Calculated properties

According to GGA-PBE, CaCuSn (P63/mmc) has a mean atomic volume of 22.8 Å³ per atom.
According to r²SCAN, hexagonal Ti<sub>2</sub>TaAlC<sub>2</sub> (P6<sub>3</sub>/mmc) has a mean atomic volume of 13.0 Å³ per atom.
At the r²SCAN level, cubic FeN (iron mononitride) (F-43m) shows a mean atomic volume of 10.9 Å³ per atom. Experiment gives it a volume of 9.99 Å³/atom (diffraction).
At the r²SCAN level, cubic LaEuAl<sub>2</sub>O<sub>6</sub> (Fm-3m) shows a mean atomic volume of 10.6 Å³ per atom.
According to r²SCAN, cubic KAlS<sub>2</sub> (P-43m) has a mean atomic volume of 31.7 Å³ per atom.
According to r2SCAN+rVV10, orthorhombic Mg<sub>2</sub>Cd<sub>2</sub>TeS<sub>3</sub> (Pmc2<sub>1</sub>) has a mean atomic volume of 25.9 Å³ per atom.
At the r2SCAN+rVV10 level, monoclinic NaBe<sub>2</sub>F<sub>5</sub> (Cm) shows a mean atomic volume of 11.3 Å³ per atom.
According to r²SCAN, hexagonal KRh<sub>3</sub>Pb<sub>2</sub> (P6/mmm) has a mean atomic volume of 22.2 Å³ per atom.
At the HSE level, monoclinic NaBeAlP<sub>2</sub> (P2/m) shows a mean atomic volume of 17.8 Å³ per atom.
According to r2SCANh, wurtzite-derived cadmium germanium nitride has a mean atomic volume of 13.0 Å³ per atom.
At the r2SCAN+rVV10 level, Rb2LiTaO4 (P2/c) shows a mean atomic volume of 14.3 Å³ per atom.
According to r2SCAN+rVV10, monoclinic CsMoTc<sub>2</sub>As<sub>3</sub> (P2<sub>1</sub>/m) has a mean atomic volume of 25.3 Å³ per atom.
According to GGA-PBE, ErFe₃(BO₃)₄ (erbium ferroborate) (R32, no. 155) has a mean atomic volume of 10.2 Å³ per atom. In the lab, ErFe3(BO3)4 (R32) shows a volume of 10.03 Å³/atom (296 K, diffraction).
According to r²SCAN, tetragonal Re<sub>3</sub>OsIrAl<sub>5</sub> (P4mm) has a mean atomic volume of 13.9 Å³ per atom.
According to r2SCAN+U, monoclinic NiFeVO<sub>4</sub> (Cm) has a mean atomic volume of 10.5 Å³ per atom.
According to r2SCAN+D4, orthorhombic Hg<sub>4</sub>SF<sub>2</sub> (Pnn2) has a mean atomic volume of 20.9 Å³ per atom.
At the r2SCAN+U level, rhombohedral Mg<sub>2</sub>NiIrO<sub>6</sub> (R3) shows a mean atomic volume of 10.2 Å³ per atom.
At the r2SCAN+rVV10 level, trigonal W<sub>3</sub>Mo<sub>2</sub>Te<sub>6</sub>Cl<sub>6</sub> (P31m) shows a mean atomic volume of 25.1 Å³ per atom.
According to r2SCAN+rVV10, tetragonal MnNiP (P4/mmm) has a mean atomic volume of 15.3 Å³ per atom.
At the r²SCAN level, rhombohedral Ta<sub>3</sub>As<sub>2</sub>Te<sub>2</sub> (R-3m) shows a mean atomic volume of 21.9 Å³ per atom.
At the GGA-PBE level, cubic Lu<sub>3</sub>S<sub>4</sub> (I-43d) shows a mean atomic volume of 19.5 Å³ per atom.
According to r²SCAN, hexagonal SrCuGe (P6<sub>3</sub>/mmc) has a mean atomic volume of 23.4 Å³ per atom.
According to r2SCAN+rVV10, hexagonal AcBr<sub>3</sub> (actinium bromide) (P6<sub>3</sub>/m) has a mean atomic volume of 33.3 Å³ per atom. As measured, it has a volume of 33.06 Å³/atom (diffraction).
According to GGA-PBE, orthorhombic Zr<sub>3</sub>V<sub>5</sub>N<sub>4</sub> (Pmm2) has a mean atomic volume of 12.3 Å³ per atom.
At the r2SCAN+U level, λ-cobalt dioxide shows a mean atomic volume of 10.2 Å³ per atom. In experiments on CoO2 (Cm), the volume is 10.12 Å³/atom (diffraction).
At the r2SCAN+rVV10 level, orthorhombic IrTeCl (Pmmn) (non-spin-polarized) shows a mean atomic volume of 23.5 Å³ per atom.
At the r²SCAN level, LaAl2Si2 (P-3m1) shows a mean atomic volume of 21.8 Å³ per atom.
According to r²SCAN, NiMnSe2 (R3m) has a mean atomic volume of 20.2 Å³ per atom.
According to r2SCAN+U, monoclinic ZnMnF<sub>4</sub> (P2/c) has a mean atomic volume of 12.1 Å³ per atom.
According to GGA-PBEsol, monoclinic Pb<sub>8</sub>Te<sub>7</sub>I<sub>2</sub> (Cm) has a mean atomic volume of 35.5 Å³ per atom.
According to r2SCAN+U+rVV10, orthorhombic FeF<sub>4</sub> (iron tetrafluoride) (Fdd2) has a mean atomic volume of 11.6 Å³ per atom.
At the r²SCAN level, trigonal CsPt<sub>3</sub>Pb (P-3m1) (non-spin-polarized) shows a mean atomic volume of 35.4 Å³ per atom.